Calculated properties

compound; space group; system; measured; functional; remark; result
ordered Mo0.75W0.25O3; Cm; at 6 GPa; -; r2SCAN meta-GGA; -; atomic volume 14 Å³/atom
BeMg2N2; I4/mmm; -; -; PBE0-1/3; -; calculated minimum direct band gap 4.093 eV
BiSbTe3; P2/m; -; BiSbTe3 (alloy, R-3m): highest zone-centre phonon 155.5 cm⁻¹ (Raman); optB88-vdW; without LO-TO splitting; top zone-centre optical mode 148 cm-1
LiTiRhSi; F-43m; -; -; DFT (PBEsol); -; atomic volume 13 Å³/atom
CdKP; P-6m2; -; -; DFT (PBEsol); -; "lowest Γ-point phonon frequency excluding acoustic modes (imaginary reported as negative) 90.65 cm-1; average κL at 300 K 1.800 W m-1 K-1; phonon thermal conductivity κph in the plane normal to c at 300 K 2.263 W m-1 K-1; κL,c(300 K) 0.873 W m-1 K-1; κl,avg (300 K, no isotope scattering) 1.816 W m-1 K-1"
MgPb7SSe7; P3m1; -; -; DFT-LDA; doubtful: it includes the strain energy of another functional's geometry; ΔHf -0.4 eV per atom
Fe2As2O7; C2/m; on the lattice of Fe2P2O7; -; HSEsol; -; magnetic moment per atom 0.7 μB/atom
Sc4CSe3; Cmmm; -; -; MACE-MPA-0 (machine-learned potential); -; lowest Γ-point phonon frequency excluding acoustic modes (imaginary reported as negative) 105.1 cm-1